Compound  Symmetry  Case  Theory  Remark  Result  measured
zinc metasilicate ilmenite  -  -  r²SCAN  doubtful: it includes the strain energy of another functional's geometry  E − E(Cm) -192.8 meV/atom  -
xenotime YPO4  I41/amd  -  r²SCAN  -  D_calc 4.266 g/cm^3; mean NN distance 1.667 Å; a-axis lattice constant 6.891 Å; c-axis lattice parameter 6.029 Å; average distance from the P site to its 4 nearest neighbors 1.538 Å  density 4.277 g/cm³ (xenotime, X-ray cell), a = 6.895, c = 6.028 Å (diffraction)
Cs4SnS4  P-43m  -  PET-MAD-S 1.6 (machine-learned potential)  -  mean atomic volume 38.4 Å3/atom  -
La2LuAlO6  C2/m, No. 12  uniaxial strain ε = +0.8% along [001]  TPSS  -  hole effective mass (harmonic mean over directions) 1.310 m0  -
tantalum pentoxide  Pmmn, No. 59  uniaxial strain ε = +3% along [001]  PET-OMAD-S (machine-learned potential)  doubtful  strain energy Es 11.41 meV/atom; σ (uniaxial, tension positive) 7.636 GPa  -
MnFePtCo9  P3m1, No. 156  -1% isotropic strain within the (0001) plane  GGA-PBE  -  mean atomic volume 11.4 Å3/atom  -
InPbTe  R-3m, No. 166  -  MS2  doubtful: it includes the strain energy of another functional's geometry  ΔHf -0.04 eV per atom  -
ordered Hf0.5Ti0.5N  P-6m2, No. 187  -  revPBE  doubtful: it includes the strain energy of another functional's geometry  ΔHf -1.66 eV per atom  -
RuNi  R-3m, No. 166  -  GGA-PBE  -  D_calc 10.61 g/cm^3; mean NN distance 2.591 Å; a-axis lattice constant 2.619 Å; c-axis lattice parameter 12.62 Å; min. NN distance for Ru 2.591 Å  -
Li5ClBr4  I4/mmm  -  GGA-PBE  -  D_calc 3.205 g/cm^3; mean NN distance 2.644 Å; a-axis lattice constant 3.853 Å; c-axis lattice parameter 27.21 Å; average distance from the Li site to its 6 nearest neighbors 2.724 Å  -
wurtzite gallium nitride  -  -  GGA-PBE  -  second-order elastic constant C33 353.9 GPa; second-order elastic constant C44 89.22 GPa; Poisson's ratio from the Hill-averaged bulk and shear moduli 0.246; Vickers hardness predicted by an empirical model 15.76 GPa; aggregate compressional wave velocity VP 7.240 km/s; polycrystalline transverse sound velocity 4.203 km/s  C33 379 GPa (wurtzite), C44 105 GPa (298 K), Poisson's ratio 0.18 (single crystal, 298 K), Knoop hardness 10.8 GPa (wurtzite, 300 K), longitudinal speed of sound 8 km/s (wurtzite), transverse speed of sound 4.44 km/s (from the single-crystal elastic constants)
CrNbS4  Cmmm, No. 65  antiferromagnetic order between adjacent (110) planes  HSE06  -  maximum local spin moment 2.851 μB  -
AgCuGa2O4  P-6m2, No. 187  same cell size and shape as InCuGa2O4  PW91  doubtful: the gap is so narrow that the bands may be crossed or inverted  theoretical Eg 0.13 eV  -
Cu2ScAlO4  C2/m, No. 12  -  PET-OMat-S+D3(BJ) (machine-learned potential)  -  mean atomic volume 11.3 Å3/atom  -
FeSe  -  sheet  PET-OMat-S (machine-learned potential)  -  lowest ω_opt(Γ) (< 0 if imaginary) 130.7 cm^-1  -
LiCr3O8  Pnnm, No. 58  uniaxial strain ε = +2% along [001]  r²SCAN  not the ground state  maximum first-shell bond length around chromium 1.979 Å; mean transverse strain ε_trans -0.717 %  -